Calculated properties

| formula | symmetry | case | method | remark | electron affinity [eV] | experiment |
|---|---|---|---|---|---|---|
| rhombohedral Al2SeS | R3m, #160 | ultrathin sheet, N = 3 layers | LDA | doubtful | 4.17 | - |
| Mo2Se3Te | Cm | sheet, 2 layers | LDA | doubtful | 3.76 | - |
| cubic potassium fluoride | Fm-3m, #225 | (110) facet, 3.8 Å thick | HSE06@PBE | - | 0.83 | - |
| BiSbOS2 | - | ultrathin sheet | GGA-PBEsol | doubtful | 3.22 | - |
| 6H-ZnS | P63mc | (10-10) surface, 7.8 Å film | PBE0@PBE | - | 3.52 | ZnS (cubic, F-43m): electron affinity = 3.9 eV (298 K) |
| Janus SnSSe | P3m1 | sheet, 2 layers | LDA | doubtful | 5.72 | - |
| rhombohedral InBP2 | R3m, #160 | (11-20) facet, 5.4 Å thick | r²SCAN | - | 4.06 | - |
| orthorhombic Al2PAs | Pmn2_1, #31 | (110) facet, 13.6 Å thick | GGA-PBEsol | - | 4.00 | - |
| BaSrF4 | P4/nmm | (100) surface, 8.4 Å film | GGA-PBE | - | 0.84 | - |
| trigonal InGaS2 | P3m1, #156 | ultrathin sheet, 1 ML | PBE+D2 | doubtful | 4.23 | - |
| CdZn2SeTe2 | P3m1 | (11-20) surface, 6.4 Å film | GGA-PBEsol | - | 3.72 | - |
| monoclinic LiAgSe | P2_1, #4 | (100) facet, 12.3 Å thick | GGA-PBEsol | - | 3.65 | - |
| tetragonal zirconium silicate | I-4m2, #119 | (100) facet, 7.4 Å thick | HSE06@PBE | - | 2.17 | - |
| hexagonal gallium(II) sulfide | - | ultrathin sheet, 1 ML | PBE+rVV10L | - | 3.78 | - |
| orthorhombic gold(III) oxide | Fdd2, #43 | (010) facet, 9.6 Å thick | PBE+D4 | - | 6.26 | - |
| tetragonal LiBeAs | P4/nmm, #129 | (001) facet, 12.1 Å thick | PBEsol+D3(BJ) | - | 2.07 | - |
| beta-indium monoselenide | - | ultrathin sheet, 1 ML | revPBE+D3 | - | 4.19 | InSe (layered, R3m): electron affinity = 4.45 eV (few layers) |
| AlB3N4 | - | sheet | HSE | - | 1.29 | - |
| Mo3SeS2Te3 | - | ultrathin sheet | LDA | doubtful | 3.55 | - |
| antifluorite magnesium stannide | Fm-3m, #225 | (111) facet, 11.7 Å thick | optB88-vdW | - | 3.01 | - |
| β-NaFeO2-type magnesium silicon nitride | - | (100) facet, 13.3 Å thick | PBE0@PBE | - | 1.89 | - |
| Ga2TeSe | P-3m1 | sheet, 3 layers | LAK | doubtful | 3.70 | - |
| tetragonal thallium monoselenide | - | (101) facet, 10.8 Å thick | GGA-PBE | - | 4.20 | - |
| orthorhombic CdZnTe2 | Pmn2_1, #31 | (100) facet, 4.5 Å thick | PBE0@PBE | - | 2.60 | - |
| orthorhombic hafnium titanate | Pmma, #51 | (100) facet, 7.8 Å thick | HSE | - | 3.88 | - |
| tetragonal CaSrO4 | I422, #97 | (100) facet, 9.7 Å thick | PBE0@PBE | - | 0.68 | - |
| thortveitite (scandium disilicate) | C2/m, #12 | (110) facet, 15.2 Å thick | GGA-PBEsol | - | 3.14 | - |
| monoclinic zirconium disulfide | P2_1/c, #14 | (001) facet, 9.3 Å thick | r²SCAN | - | 4.22 | - |
| monoclinic Zr2Se3S | Cm, #8 | ultrathin sheet, N = 2 layers | PBE+D3(BJ) | - | 5.29 | - |
| Ga6Te2SSe3 | - | ultrathin sheet | GGA-PBEsol | doubtful | 3.64 | - |
| 4H-tin disulfide | P6_3mc, #186 | ultrathin sheet, 1 ML | LDA | - | 5.75 | SnS2 (P-3m1): electron affinity = 4.16 eV (single crystal, 300 K, slight surface contamination, possible band bending, XPS and IPES) |
| wurtzite AlN | P63mc | (10-10) surface, 8.1 Å film | PBE+D3(BJ) | - | 3.10 | AlN (wurtzite, P63mc): electron affinity = 1.9 eV (298 K) |